AM05 predicts that barium metaniobate [Pmma, No. 51] has a calculated band gap of 1.9 eV. In experiments on BaNb2O6 (C2221), the band gap is 3.77 eV (powder, diffuse reflectance).

HSE06 predicts that Cd4Pd2GaAl [P-6m2] (-2.4% biaxial strain in the (0001) plane) has a calculated band gap of 0.0 eV.

DD-PBE0 gives PbMoO4 [I41/amd] (on the lattice of BaMoO4) a calculated band gap of 5.4 eV.

optPBE-vdW gives Br6Na2Ru [R-3, No. 148] (on the lattice of Ag2RuBr6) a calculated band gap of 0.0 eV.